According to rigid-ion Morse (force field), MgZnO2 [I41/amd, #141] (at 5 GPa) has a V/N of 9.0 Å^3/atom.
At the PET-OMAD-S (machine-learned potential) level, Sc2InAlN4 [R3m, #160] (+2.25% biaxial strain in the (0001) plane) shows a V/N of 11.2 Å^3/atom.
According to SevenNet-0 (machine-learned potential), LiSrCuF6 [P312, #149] (+1.5% uniaxial strain along [1-100]) has a V/N of 13.7 Å^3/atom.
At the DFT (LDA) level, Rh4NiRuAl6 [I4/mmm, #139] shows a V/N of 12.7 Å^3/atom.
At the DFT-PBEsol level, ZrTiNbAu [P4mm] shows a V/N of 18.0 Å^3/atom.
According to DFT-r2SCAN, ZrNbTiN3 [P-3m1, #164] has a V/N of 10.7 Å^3/atom.
According to DFT-PBEsol, LaCuO2 [P63/mmc] has a V/N of 17.7 Å^3/atom. In experiments on LaCuO2 (R-3m), the volume is 18.10 Å³/atom (diffraction).
According to DFT-PBEsol, Sn2Ge3Si3 [Amm2, #38] has a V/N of 24.4 Å^3/atom.
According to PET-OMAD-S (machine-learned potential), Sc3Sb2Se [Immm, #71] (-2.4% uniaxial strain along [100]) has a V/N of 22.6 Å^3/atom.
According to DFT-PBEsol, Cd3Ga3Sb3Se2S [Cm, #8] (remark: doubtful: it relaxed to a cell whose proportions differ from the given one's by over 8%) has a V/N of 27.7 Å^3/atom.
At the DFT-r2SCAN level, LiCu2VSe2S2 [P2] shows a V/N of 22.5 Å^3/atom.
According to DFT-PBEsol, AuSn2Sb [R-3m, #166] (+2% biaxial strain in the (0001) plane) has a V/N of 25.3 Å^3/atom.
According to DFT-r2SCAN, Cd2Hg2SSe3 [P3m1, #156] has a V/N of 28.3 Å^3/atom.
According to PET-OMAD-S (machine-learned potential), In2Sc3N5 [C2/m, #12] has a V/N of 11.7 Å^3/atom.
At the DFT-PBEsol level, K2CsI2Br [Immm, #71] shows a V/N of 44.2 Å^3/atom.
At the DFT-HSE06 level, NiAl [P213, #198] shows a V/N of 12.0 Å^3/atom. Measurements on NiAl (Pm-3m) find a volume of 11.96 Å³/atom (diffraction).